Calculated properties

formula; symmetry; case; method; result; lab value
CuAu-ordered AlGaN2; -; temperature: 300, grain: 20; r2SCAN; "maximum directional lattice thermal conductivity at 300 K from the Boltzmann transport equation with r2SCAN 158.49 W m-1 K-1; isotopically pure average lattice thermal conductivity at 300 K (r2SCAN, BTE) 154.79 W m-1 K-1; Γ_4ph/Γ_total of heat-carrying phonons at 300 K (r2SCAN, BTE) 2.1 %; r2SCAN BTE mean free path Λ50 at 50% thermal conductivity accumulation at 300 K 326.0 nm; phononic thermal conductivity κph parallel to the crystallographic a axis at 300 K from the BTE at the r2SCAN level 158.49 W m-1 K-1; κL along b at 300 K (r2SCAN, phonon BTE) 158.49 W m-1 K-1"; -
SnGe2Te4; R-3m, #166; -; rev-vdW-DF2; magnetic moment per atom 0.00 μ_B/atom; -
WTa2EuS6; Amm2, #38; temperature: 300; Boltzmann equation in PET-OMat, on a structure that the potential relaxed and DFT didn't; "MLIP-BTE fraction of phonon thermal conductivity arising from intermode tunneling at 300 K 1.47 %; 4-phonon scattering normalised by total scattering for heat-transporting modes at 300 K (phonon Boltzmann equation, MLFF) 8.9 %; Λ at κ_cum/κL = 0.5 (MLP-based phonon BTE, 300 K) 33.8 nm; κph(300 K) along a from Boltzmann transport with a machine-learned force field 1.90 W m-1 K-1; MLIP-based phonon thermal conductivity in the b direction at 300 K from Boltzmann transport theory 7.48 W m-1 K-1; lattice contribution to the c-axis thermal conductivity at 300 K from Boltzmann transport theory with a machine learning potential (MLP) 9.12 W m-1 K-1"; -
PdCs2I2Cl4; I4/mmm, #139; -; AMSET without the carriers' screening of phonons (r²SCAN's bands fitted to HSE06's, with spin-orbit coupling); "μh (AMSET, 300 K) 4 cm²/(V s); p-type PF_max (AMSET, 300 K) 2.5 μW/(cm K²); S (AMSET, p = 10¹⁹ cm⁻³, T = 300 K) 357 μV K⁻¹; dimensionless figure of merit at 300 K, optimized over hole concentration, for an assumed phonon thermal conductivity 0.06; AMSET hole mobility along the second-best axis at 300 K 3 cm²/(V s); polar optical phonon scattering rate of holes in the pure crystal at 300 K 274.4 per ps"; -
LaCaNa6Te2; P4/nmm, #129; -; r²SCAN, for the best-conducting or the mean polarisation; first plasmon energy Ep (best-conducting or mean polarisation) 2.82 eV; -
Ni8AlGe3; Pm; (10-1) surface, no spin; r2SCAN; surface energy 1.80 J m-2; -
(121)-oriented Ag2SiS3 surface; Imm2, #44; -; r²SCAN+rVV10; surface energy 0.46 J m-2; -
PtTe5; C2/m, #12; -; r²SCAN+rVV10; "principal plasma energy ratio ħω_p,mid/ħω_p,max 0.43; flat-surface solar absorptance 23 %; light transmittance τv of a layer of thickness 10 nm under daylight illumination 27 %; −Re(ε)/Im(ε) at a wavelength of 532 nm 1.43; 532 nm reflectivity 75 %; polarised reflectance contrast ΔR at 532 nm 10 points"; -
SeCl2; P2_12_12_1, #19; -; r²SCAN+D4, under hydrostatic pressure; bulk modulus B under hydrostatic conditions 9 GPa; -
Ag3PSe4; Cm; no spin; r²SCAN+rVV10; cell volume per atom 23.9 Å3/atom; -
cubic Mg2Si; -; pH: 7; a Pourbaix diagram (r²SCAN, with tabulated energies of ions and oxides); "Pourbaix decomposition energy at pH 7 and 1.23 V 7.26 eV/atom; fraction of atoms, not counting oxygen and hydrogen, that pass into solution or the gas phase at pH 7 and a potential of 1.23 V 100 %; PBR based on oxygen-containing solid products (pH 7, 1.23 V) 0.0"; -
Sc2InN; P63/mmc; -; r2SCAN; B0 109 GPa; -
Pd2K4TeSe2S; Pmm2, #25; -; vdW-DF3-opt2; "density 4.22 g cm⁻³; ΔE vs. competing phases 13 meV atom⁻¹"; -
BiTeCl; P63mc; -; HSE06 with spin-orbit coupling where it matters; electron band mass 0.26 m_0; BiTeCl (P63mc): electron mass = 0.191 m_e (doped, in the basal plane, Shubnikov-de Haas oscillations)
(201)-oriented ZrBa2Te2Se2 surface; Pbam, #55; -; r²SCAN+rVV10; surface energy 0.45 J m-2; -
NbAgO3; Pmc2_1, #26; -; r2SCAN; calculated VBM–CBM gap 2.11 eV; NbAgO3 (phase not stated): band gap = 2.9 eV